First-principles data

yttrium dioxycarbonate (Cmcm) by HSE06 -> calculated direct band gap 6.03 eV, calculated SOC-corrected band gap 6.03 eV
GdPtF7 (P21/c) by r2SCAN -> calculated direct band gap 2.98 eV, calculated SOC-corrected band gap 2.79 eV
Ag2AuPSe4 (I-4) by HSE06 -> calculated direct band gap 0.84 eV, calculated SOC-corrected band gap 0.77 eV, calculated direct band gap with SOC 0.77 eV
Na3Nd2DyTe6 (C2/m) by HSE06 (remark: 4f levels left out) -> calculated direct band gap 2.31 eV, calculated SOC-corrected band gap 1.42 eV, calculated direct band gap with SOC 2.20 eV
Y2SiCl2 (P-3m1) by HSE06 -> calculated direct band gap 0.82 eV, calculated SOC-corrected band gap 0.27 eV
Ni(NO3)2·6H2O (P-1) by HSE06 -> calculated direct band gap 5.09 eV
MnSeO4·5H2O (P-1) by HSE06 -> calculated direct band gap 4.06 eV
BaBi2SnS6 (R3) by HSE06 -> calculated direct band gap 1.94 eV, calculated SOC-corrected band gap 1.03 eV, calculated direct band gap with SOC 1.27 eV
Pb4SnS5 (I4/mmm) by HSE06 -> calculated direct band gap 0.38 eV, calculated SOC-corrected band gap 0.00 eV [measured: Pb0.8Sn0.2S (alloy, Pnma): band gap = 1.22 eV (295 K, diffuse reflectance)]
double perovskite Sr2FeSbO6 (P2_1/c) by HSE06 -> calculated direct band gap 3.48 eV, calculated SOC-corrected band gap 3.47 eV
RbSrGaF6 (P312) by r2SCAN -> calculated direct band gap 6.75 eV
Cs2KTaPo4 (I-42m) by HSE06 -> calculated direct band gap 1.76 eV, calculated SOC-corrected band gap 1.28 eV, calculated direct band gap with SOC 1.28 eV
Rb2LiPCl6 (Fm-3m) by HSE06 -> calculated direct band gap 3.76 eV, calculated SOC-corrected band gap 3.28 eV
Rb3ZrF7 (Cm) by HSE06 -> calculated direct band gap 8.12 eV, calculated SOC-corrected band gap 8.12 eV
RbNaI2 (R-3m) by HSE06 -> calculated direct band gap 4.74 eV, calculated SOC-corrected band gap 4.38 eV, calculated direct band gap with SOC 4.38 eV
RbCaHgBr5 (C2/c) by r²SCAN+rVV10 -> calculated direct band gap 2.83 eV, calculated SOC-corrected band gap 2.73 eV